Q: What does rVV10 give for Ca2MnO3Br in P4/nmm (remark: not the ground state)?
A: The net magnetic moment is 0.57 μB/atom.

Q: What does DFT-PBEsol give for trigonal VCrRbCl$_6$ in P$\bar{3}$1c, no. 163 (biaxially strained by +0.5% in the (0001) plane)?
A: The net magnetic moment is 0.67 μB/atom.

Task: estimate the DFT-PBEsol result for tetragonal NiPd$_2$Cr in I$\bar{4}$m2, no. 119.
Answer: net magnetic moment 0.00 μB/atom

Q: What does v2-sregTM give for cubic Fe$_3$CrTe$_4$ in P$\bar{4}$3m, no. 215 (biaxially strained by -3% in the (001) plane) (remark: doubtful: the cells may be in different spin or electronic states, so their differences needn't come from the stated change)?
A: The net magnetic moment is 1.03 μB/atom.

Q: What does DFT-PBEsol give for pyrochlore V$_2$Lu$_2$O$_7$ (pressurized to 8 GPa)?
A: The net magnetic moment is 0.18 μB/atom.
Experiment gives V2Lu2O7 (Fd-3m) a net moment of 0.176 μB/atom (at 5 K, by magnetisation measurements, on a polycrystal).

Task: estimate the ωB97X result for EuCuSF in P4/nmm.
Answer: net magnetic moment 1.75 μB/atom

Task: estimate the HISS result for orthorhombic AuPd$_2$V in Cmcm, no. 63 (remark: not the ground state).
Answer: net magnetic moment 0.68 μB/atom

Task: estimate the DFT-HSE06 result for monoclinic Pt$_3$CoCa$_2$ in C2/m, no. 12.
Answer: net magnetic moment 0.00 μB/atom

Q: What does DFT-PBEsol give for orthorhombic Pd$_3$Co$_3$Fe in Imm2, no. 44 (pressurized to 8 GPa)?
A: The net magnetic moment is 1.28 μB/atom.

Q: What does HSE06+D3(BJ) give for trigonal PtVS$_3$Se in P3m1, no. 156 (ferromagnetic)?
A: The net magnetic moment is 0.17 μB/atom.

Q: What does DFT-HSE06 give for Ti7FeN2 in Fm-3m (remark: not the ground state)?
A: The net magnetic moment is 0.29 μB/atom.

Q: What does DFT-HSE06 give for tetragonal Co$_2$YSb$_2$ in I4/mmm, no. 139?
A: The net magnetic moment is 0.38 μB/atom.

Q: What does DFT-PBEsol give for tetragonal InPdCoHf in P4/nmm, no. 129 (remark: doubtful)?
A: The net magnetic moment is 0.17 μB/atom.

Q: What does DFT (LDA) give for trigonal Cu$_3$NiCo$_2$ in P3m1, no. 156?
A: The net magnetic moment is 0.58 μB/atom.

Task: estimate the DFT-r2SCAN result for tetragonal NiPt$_2$Fe in P4/mmm, no. 123.
Answer: net magnetic moment 1.27 μB/atom

Task: estimate the BEEF-vdW result for full-Heusler GaCo$_2$Fe (pressurized to 6 GPa).
Answer: net magnetic moment 1.25 μB/atom
Measurements on GaCo2Fe (Fm-3m) at ambient pressure find a saturation moment per atom of 1.29 μB (at 4.2 or 5 K).